Simulation summary

TiNiGe2 (Pmn2_1) by DFT-PBEsol -> atomic volume 14.3 Å³ per atom
HfZr2S6 (C2/m) by PBE+D3(BJ) -> atomic volume 21.7 Å³ per atom
LiNbO3-type LiTaO3 by PET-MAD-S 1.6 (machine-learned potential) -> atomic volume 10.5 Å³ per atom [expt.: volume = 10.56 Å³/atom (diffraction)]
NiFe (R-3m) by EAM (force field) -> atomic volume 11.2 Å³ per atom [expt.: NiFe (P4/mmm): volume = 11.49 Å³/atom (diffraction)]
ordered Ge0.4Si0.6 (C2/m) by DFT-PBEsol -> atomic volume 21.2 Å³ per atom
Hf2TaNbTe8 (C2/m) by r2SCAN+D3(BJ) -> atomic volume 28.4 Å³ per atom
CrVO3 (R3c) by r2SCAN+rVV10 (remark: not the ground state) -> atomic volume 9.9 Å³ per atom
SiO2 (Pna2_1) by DFT (r2SCAN) -> atomic volume 14.7 Å³ per atom [expt.: SiO2 (P3121): volume = 12.56 Å³/atom (diffraction)]
Mg3ZnSi4O12 (C2) by DFT-PBEsol -> atomic volume 10.9 Å³ per atom
TaNbO5 (Pmn2_1) by DFT-PBEsol -> atomic volume 13.8 Å³ per atom
thortveitite-type Sc2Ge2O7 (C2/m) by rigid-ion Morse (force field) -> atomic volume 12.6 Å³ per atom
ScInN2 (P4/mmm) by DFT-PBE -> atomic volume 12.5 Å³ per atom
t-ZrO2 by DFT-PBEsol -> atomic volume 11.1 Å³ per atom [expt.: volume = 11.16 Å³/atom (diffraction)]
InGaSe2 (R3m) by PBE+D3(BJ) -> atomic volume 26.8 Å³ per atom
MoReS4 (Pm) by PBE+D3(BJ) -> atomic volume 17.0 Å³ per atom
ordered In0.5Ga0.5S0.5Te0.5 (Pmn2_1) by PET-OMAD-S (machine-learned potential) -> atomic volume 25.3 Å³ per atom